{"compound": "GaPSe4", "space_group": "No. 112", "method": "r2SCAN+rVV10", "average volume per atom [A^3/atom]": 27.5}
{"compound": "NbZnF6", "space_group": "No. 149", "method": "r2SCAN", "average volume per atom [A^3/atom]": 13.0}
{"compound": "IrPS", "space_group": "No. 14", "method": "r2SCAN", "average volume per atom [A^3/atom]": 15.7}
{"compound": "BeLuKS3", "space_group": "No. 63", "method": "r2SCAN", "average volume per atom [A^3/atom]": 22.6}
{"compound": "NdNaFr2Br6", "space_group": "No. 225", "method": "r2SCAN+rVV10", "average volume per atom [A^3/atom]": 37.2}
{"compound": "Zn2IrSr3", "space_group": "No. 62", "method": "r2SCAN", "average volume per atom [A^3/atom]": 30.1}
{"compound": "Ir3Nd2Ge5", "space_group": "No. 72", "method": "r2SCAN", "average volume per atom [A^3/atom]": 18.5}
{"compound": "AcK3Sb2O6", "space_group": "No. 164", "method": "r2SCAN", "average volume per atom [A^3/atom]": 20.8}
{"compound": "PdHfSi", "space_group": "No. 189", "experiment": "PdHfSi (Pnma): volume 16.05 Å³/atom (diffraction)", "method": "r2SCAN", "average volume per atom [A^3/atom]": 16.1}
{"compound": "MoMgCsCl6", "space_group": "No. 149", "method": "r2SCAN+U+rVV10", "average volume per atom [A^3/atom]": 30.9}
{"compound": "MoCr3Rb2F12", "space_group": "No. 12", "method": "r2SCAN+U", "average volume per atom [A^3/atom]": 16.2}
{"compound": "Th2AcLaSb4", "space_group": "No. 10", "method": "r2SCAN+rVV10", "average volume per atom [A^3/atom]": 34.2}
{"compound": "Fe5Bi4LaO15", "space_group": "No. 1", "method": "r2SCAN+U", "average volume per atom [A^3/atom]": 12.4}
{"compound": "Zr6Pt16Al7", "space_group": "Fm-3m", "method": "r2SCAN", "average volume per atom [A^3/atom]": 16.2}
{"compound": "C12H8ClNO5S", "space_group": "P-1", "method": "r2SCAN+rVV10", "average volume per atom [A^3/atom]": 11.1}
{"compound": "YCu11Zn", "space_group": "C2/m", "method": "r2SCAN", "average volume per atom [A^3/atom]": 13.1}
{"compound": "BI3", "space_group": "No. 176", "experiment": "volume 38.48 Å³/atom (diffraction)", "method": "r2SCAN+rVV10", "average volume per atom [A^3/atom]": 38.0}
{"compound": "InKCs2Sb2", "space_group": "No. 72", "method": "r2SCAN+rVV10", "average volume per atom [A^3/atom]": 42.0}
{"compound": "Zn3Au5Y2", "space_group": "No. 36", "method": "r2SCAN", "average volume per atom [A^3/atom]": 19.0}
{"compound": "PuPm2Cs2S6", "space_group": "No. 12", "method": "r2SCAN+rVV10", "average volume per atom [A^3/atom]": 32.3}
{"compound": "Sn2ZnCdCu4S8", "space_group": "No. 111", "method": "r2SCAN", "average volume per atom [A^3/atom]": 20.5}
{"compound": "Au6MgCa", "space_group": "No. 25", "method": "r2SCAN", "average volume per atom [A^3/atom]": 18.5}
{"compound": "Pt3PdLa2Si4", "space_group": "No. 115", "method": "r2SCAN", "average volume per atom [A^3/atom]": 18.3}
{"compound": "TcMgBr6", "space_group": "No. 162", "method": "r2SCAN+rVV10", "average volume per atom [A^3/atom]": 29.3}
{"compound": "Ga5AgCa2", "space_group": "No. 63", "method": "r2SCAN", "average volume per atom [A^3/atom]": 20.5}
{"compound": "MnCaF4", "space_group": "No. 140", "method": "r2SCAN+U", "average volume per atom [A^3/atom]": 12.7}
{"compound": "Fe2O(BO3)", "space_group": "Pc", "experiment": "Fe2O(BO3) (P21/c): volume 9.83 Å³/atom (diffraction)", "method": "r2SCAN+U", "average volume per atom [A^3/atom]": 9.9}
{"compound": "Zr2Si2TeS", "space_group": "No. 99", "method": "r2SCAN", "average volume per atom [A^3/atom]": 19.9}
{"compound": "Ru2FeO6", "space_group": "No. 136", "method": "r2SCAN+U", "average volume per atom [A^3/atom]": 10.5}
{"compound": "PdCo3Hf8", "space_group": "No. 21", "method": "r2SCAN", "average volume per atom [A^3/atom]": 18.4}
{"compound": "CoHF3", "space_group": "No. 14", "method": "r2SCAN+U+rVV10", "average volume per atom [A^3/atom]": 10.3}
{"compound": "C12H20BPSi", "space_group": "No. 4", "method": "r2SCAN+rVV10", "average volume per atom [A^3/atom]": 8.9}